DFT results

* cubic NaKInGaF6 [F-43m]: rev-vdW-DF2 volume 14.9 Å³ per atom
* orthorhombic Cs2SiP2 [Ibam]: r²SCAN static dielectric constant 9.4
* V3NbRu2 [P4/mmm]: GGA-PBEsol resistivity times mean free path, ρλ (in the basal plane) 8.936 10⁻¹⁶ Ω m², resistivity times mean free path, ρλ (along c) 9.922 10⁻¹⁶ Ω m², Poisson's ratio (Hill average) 0.363, longitudinal speed of sound in a polycrystal 6.136 km/s, transverse speed of sound in a polycrystal 2.849 km/s, elastic Debye temperature 398.4 K
* AlSb [F-43m], -3.6% biaxial strain in the (001) plane: r²SCAN lowest optical phonon at the zone centre (negative if imaginary) 325.7 cm⁻¹, mean lattice thermal conductivity at 300 K 53.54 W/(m K), lattice thermal conductivity across the c axis at 300 K 51.20 W/(m K), mean lattice thermal conductivity at 300 K with a single isotope of each element 55.08 W/(m K) [expt.: unstrained AlSb (F-43m): thermal conductivity = 56 W/(m K) (300 K); unstrained AlSb (cubic, F-43m): thermal conductivity = 0.57 W/(cm K) (300 K)]
* orthorhombic Y2Sc2InN5 [Immm]: HSE calculated smallest direct gap 1.762 eV
* rhombohedral Ga3AlN4 [R3m]: HISS calculated smallest direct gap 4.478 eV [expt.: Ga3AlN4 (alloy, P63mc): band gap = 3.95 eV (film, 106 nm, 300 K, spectroscopic ellipsometry)]
* monoclinic HfS3 [P21/m], -4.5% uniaxial strain along [010], other dimensions held: r2SCAN+D3(BJ) mean distance to the nearest neighbour 2.308 Å, shortest distance from Hf to its first shell of neighbours 2.545 Å, longest distance from Hf to its first shell of neighbours 2.692 Å
* tetragonal SnGeTe4 [P-42c]: r²SCAN (remark: doubtful: it relaxed to a cell whose proportions differ from the given one's by over 8%) volume 37.4 Å³ per atom
* tetragonal AgZnGaAl2 [I4mm], on the lattice of MgZnGaAl2: LDA density of states within about 0.2 eV of the Fermi level 0.305 states/eV per atom
* PbBi2TiO6 [R3], on the lattice of PbBi2ZrO6: MACE-MPA-0 (machine-learned potential) (remark: without LO-TO splitting) highest zone-center phonon frequency 545 cm⁻¹
* tetragonal Sr2Ca2Bi2S [I4/mmm], -3% uniaxial strain along [001]: r²SCAN (remark: without LO-TO splitting) highest zone-center phonon frequency 384 cm⁻¹
* tetragonal AlBP2 [P-4m2]: r²SCAN lowest optical phonon at the zone centre (negative if imaginary) 120.8 cm⁻¹
* tetragonal YRh2Sn [I4/mmm], +4.5% shear strain between [110] and [001]: PET-OMAD-S (machine-learned potential) lowest optical phonon at the zone centre (negative if imaginary) 110.2 cm⁻¹
* rhombohedral AlScIn2N4 [R-3m]: HSE calculated smallest direct gap 2.917 eV
* monoclinic In2AlGa3As4P2 [Cm]: GGA-PBEsol volume 23.6 Å³ per atom
* SrPbO2 [Pmmn]: HLE17 calculated smallest direct gap 1.685 eV
* tetragonal ScGaAl2N4 [P-42m]: WC volume 11.7 Å³ per atom
* tetragonal BaMnP [P4/nmm]: PBEsol+SOC net magnetic moment 0.50 μB per atom
* trigonal Ca3SSe2 [P-3m1], on the lattice of Sr3SSe2: HSE calculated band gap 3.40 eV
* cubic ZnNiH3 [Pm-3m]: MS1 calculated band gap 0.00 eV
* rhombohedral NiAuCu2 [R3m]: GGA-PBEsol volume 12.8 Å³ per atom
* Pb4Ir2Pt2C3N [Fmmm]: r²SCAN (remark: without LO-TO splitting) highest zone-center phonon frequency 971 cm⁻¹
* Ga3BNSb3 [Cm]: LDA volume 21.0 Å³ per atom
* orthorhombic Fe3PtCo2 [Cmmm]: optB88-vdW density of states within about 0.2 eV of the Fermi level 1.126 states/eV per atom, spin polarisation near the Fermi level -44.03 %, largest spin moment on one atom 2.583 μB